Calculated properties

Task: estimate the DFT-HSE06 result for LaScGeO5 in C2/c.
Answer: formation energy -3.0 eV per atom

Task: estimate the vdW-DF3-opt2 result for BaGa₅IrRh in C2/m (remark: doubtful: it includes the strain energy of another functional's geometry).
Answer: formation energy -0.5 eV per atom

Q: What does rVV10 give for ordered Mg₂SeI₁.₅Br₀.₅ in Cm?
A: The formation energy is -1.4 eV per atom.

Q: What does MS0 give for Pd3NiGa4 in R3?
A: The formation energy is -0.7 eV per atom.

Q: What does r2SCAN+rVV10 give for A15 SnTa₃ (remark: doubtful: it includes the strain energy of another functional's geometry)?
A: The formation energy is -0.1 eV per atom.

Task: estimate the WC result for Sb4SiSe4S4 in Imm2.
Answer: formation energy -0.3 eV per atom

Q: What does DFT-PBEsol give for MnNi₂W in I4/mmm?
A: The formation energy is -0.1 eV per atom.

Task: estimate the PET-MAD-S 1.6 (machine-learned potential) result for B₈Mo₂ReW in Pm.
Answer: formation energy -0.4 eV per atom

Task: estimate the rev-vdW-DF2 result for Al₃NbRu₆Ti₂ in P3̄m1 (remark: doubtful: it includes the strain energy of another functional's geometry).
Answer: formation energy -0.7 eV per atom

Task: estimate the DFT-PBEsol result for GeNbPt in P6̄m2.
Answer: formation energy -0.5 eV per atom

Q: What does PET-MAD-S 1.6 (machine-learned potential) give for alpha-Zn3P2 in P42/nmc?
A: The formation energy is -0.3 eV per atom.
Measurements on it find a formation enthalpy of -160 kJ/mol (298 K, thermochemical tables).

Task: estimate the DFT-r2SCAN result for In₂N₄ScY in C2/m.
Answer: formation energy -1.0 eV per atom

Task: estimate the r2SCAN+D3(BJ)-ATM result for Mo₂N₄RuTi in P3̄m1.
Answer: formation energy -0.6 eV per atom

Task: estimate the r2SCAN+D4 result for InAlTe3 in P21/c.
Answer: formation energy -0.5 eV per atom

Q: What does N12 give for Ta3Mo4 in R-3m (remark: doubtful: it includes the strain energy of another functional's geometry)?
A: The formation energy is -0.2 eV per atom.

Task: estimate the DFT-r2SCAN result for AlC₃Hf₂Ta₂ in P6₃/mmc.
Answer: formation energy -0.9 eV per atom

Task: estimate the DFT-PBEsol result for AgHg₃Pd₃ in C2/m.
Answer: formation energy -0.2 eV per atom

Q: What does DFT-r2SCAN give for NSSc₄ in C2/m?
A: The formation energy is -1.4 eV per atom.

Task: estimate the DFT (LDA) result for BaCuGeSr in R3m (remark: doubtful: it includes the strain energy of another functional's geometry).
Answer: formation energy -0.3 eV per atom

Q: What does MACE-MPA-0 (machine-learned potential) give for beta-Al₂O₅Ti?
A: The formation energy is -3.2 eV per atom.
When it is measured, the formation enthalpy is -2625.5 kJ/mol, or -3.4014 eV/atom (298 K).

Task: estimate the DFT-PBEsol result for Cu₅PtZn₆ in Immm.
Answer: formation energy -0.2 eV per atom

Task: estimate the DFT (LDA) result for RuRhAlSi in F-43m (remark: doubtful: it includes the strain energy of another functional's geometry).
Answer: formation energy -0.8 eV per atom

Task: estimate the r2SCAN+D3(BJ) result for In2Ga4Te5Se in Cm.
Answer: formation energy -0.5 eV per atom

Q: What does DFT-PBEsol give for Ag₂GeS₂Te in Imm2?
A: The formation energy is -0.2 eV per atom.

Task: estimate the r2SCAN+D3(BJ) result for ZrCl2I2 in C2/c.
Answer: formation energy -1.7 eV per atom

Task: estimate the DFT-r2SCAN result for O₄Ti₂V in Fdd2 (remark: doubtful).
Answer: formation energy -2.9 eV per atom

Task: estimate the PET-OMat-S (machine-learned potential) result for Ag₂Co₃CuNi₆Sn₄ in Cm.
Answer: formation energy 0.0 eV per atom

Q: What does DFT-r2SCAN give for As₃BiPSc₅ in Imm2?
A: The formation energy is -1.4 eV per atom.

Task: estimate the r2SCAN+D3(BJ)-ATM result for MgMoO₄Sc in Imma.
Answer: formation energy -2.8 eV per atom

Task: estimate the SG4 result for Ca2Sc3Se6 in C2/m.
Answer: formation energy -1.8 eV per atom

Q: What does DFT-r2SCAN give for TaNbMo10 in C2/m?
A: The formation energy is -0.1 eV per atom.

Q: What does MACE-MPA-0+D3(BJ) (machine-learned potential) give for BiCsSr in P4/nmm?
A: The formation energy is -0.7 eV per atom.